DFT results

| Compound | Symmetry | System | Method | Result | experimental value |
|---|---|---|---|---|---|
| SbAsTe3 | P21/m | on the lattice of BiAsTe3 | optB88-vdW | calculated smallest direct gap 0.548 eV | - |
| C₂₄H₁₆S₂ | P2₁, monoclinic | external pressure of 1 GPa | B3LYP | calculated smallest direct gap 2.878 eV | - |
| AsGaO2S | P4mm | - | DFT-HSE06 | calculated smallest direct gap 2.831 eV; orientationally averaged effective hole mass (harmonic average) 0.537 m0 | - |
| MgAl₂GeO₆ | P3̄m1, trigonal | - | DFT (LDA) | calculated smallest direct gap 0.187 eV | - |
| Al₂TaNbO₈ | Cm, monoclinic | - | HSE06@PBE | calculated smallest direct gap 5.946 eV | - |
| Mg₂Hg₄SSe₅ | P3m1, trigonal | - | DFT-HSE06 | calculated smallest direct gap 0.450 eV | - |
| CsLiO₂ | C2/c, monoclinic | - | DFT (LDA) | calculated smallest direct gap 2.482 eV | - |
| alpha-cristobalite SiO2 | P41212 | +1.5% shear strain between [001] and [110] | rSCAN | calculated smallest direct gap 6.323 eV | unstrained SiO2 (P42/mnm): optical gap 8.75 eV (single crystal, 290 K, optical absorption threshold) |
| Ca2HgSn | Fm-3m | - | DFT-HSE06 | calculated smallest direct gap 0.272 eV | - |
| YBiO₃ | P3̄m1, trigonal | - | DFT-PBEsol | calculated smallest direct gap 2.283 eV | YBiO3 (defective fluorite-type cubic, Fm-3m): smallest direct gap 3.6 eV (film, spectroscopic ellipsometry and optical transmission) |
| Cs₂HAuCl₆ | I4/mmm, tetragonal | - | DFT-HSE06 | calculated smallest direct gap 2.931 eV | - |
| Lu₂AlNbO₇ | Cm, monoclinic | +1.6% (001) biaxial strain | HSE06@PBE | calculated smallest direct gap 6.205 eV | - |
| YLuCd₂P₂O₂ | P2/m, monoclinic | at the lattice parameters of YLuZn₂P₂O₂ | DFT-HSE06 | calculated smallest direct gap 1.484 eV; median of the optical transition energies 5.592 eV | - |
| PF₃ | Ama2, orthorhombic | +0.75% (100) biaxial strain | r²SCAN+D4 | calculated smallest direct gap 6.406 eV | - |
| MgZrCoIn | F4̄3m, cubic | - | r²SCAN+rVV10 | calculated smallest direct gap 1.186 eV | - |
| C₇H₄I₂O | P2₁, monoclinic | - | HSE06+D3 | calculated smallest direct gap 3.195 eV | - |
| Mg₂CdZnTe₄ | I4̄2m, tetragonal | -2% (001) biaxial strain | M08-SO | calculated smallest direct gap 3.665 eV | - |
| Li₃AgY₄Se₈ | P3̄m1, trigonal | - | DFT-r2SCAN | calculated smallest direct gap 1.630 eV | - |
| Cs2CuIrCl6 | Fm-3m | - | DFT-PBEsol | calculated smallest direct gap 0.247 eV | - |
| Hf₂GeSiO₈ | I4̄, tetragonal | +1.5% (001) biaxial strain | HSE06@PBE | calculated smallest direct gap 6.473 eV | - |
| Zn₂SnO₄ | I4̄2d, tetragonal | external pressure of 2.5 GPa | DD-r²SCANH | calculated smallest direct gap 3.371 eV | - |
| Cs₂HgSe₂ | C2/m, monoclinic | - | AM05 | calculated smallest direct gap 1.819 eV | Cs2HgSe2 (Pbam): band gap 2.9 eV (powder, diffuse reflectance) |
| rhombohedral BiAlO3 | R3c | +2% biaxial strain in the (10-10) plane | DFT-HSE06 | calculated smallest direct gap 4.162 eV; orientationally averaged effective hole mass (harmonic average) 1.407 m0; strain energy per atom 5.175 meV atom⁻¹; mean in-plane stress σ_∥ (positive = tensile) 3.853 GPa | - |
| Ag₂TaNbO₆ | R3, rhombohedral | - | GW (G0W0@r²SCAN) | calculated smallest direct gap 3.498 eV | - |
| HfO₂ | Pmn2₁, orthorhombic | - | LDA (VWN) | calculated smallest direct gap 4.007 eV | HfO2 (monoclinic, P21/c): smallest direct gap 5.61 eV (powder, 300 K, diffuse reflectance) |
| In₃Ga₄SbAs₆ | R3m, rhombohedral | +2% (0001) biaxial strain | DFT-HSE06 | calculated smallest direct gap 0.171 eV | - |
| SeS₂ | R3̄m, rhombohedral | - | DFT (LDA) | calculated smallest direct gap 0.891 eV | - |
| NaBiTi₂O₆ | C2/m, monoclinic | - | DFT-HSE06 | calculated smallest direct gap 4.224 eV; shear modulus (VRH average) 40.98 GPa; polycrystalline Young's modulus (Hill) 104.2 GPa; relative energy vs. the C2/c polymorph 19.14 meV atom⁻¹; Hill-averaged Poisson ratio 0.271; isotropic aggregate V_P 5.330 km/s | NaBiTi2O6 (alloy, R3c): band gap 3.26 eV (diffuse reflectance) |
| Li₂SiWO₆ | R3, rhombohedral | - | DFT (LDA) | calculated smallest direct gap 3.194 eV | - |
| ZnTiN₂ | Pna2₁, orthorhombic | - | DFT-r2SCAN | calculated smallest direct gap 3.073 eV | - |
| CdPb₃Zn₄Se₈ | P3m1, trigonal | - | DFT-HSE06 | calculated smallest direct gap 1.258 eV | - |
| wurtzite AlSb | - | - | DFT-PBEsol | calculated smallest direct gap 0.954 eV | AlSb (sphalerite, F-43m): smallest direct gap 2.38 eV |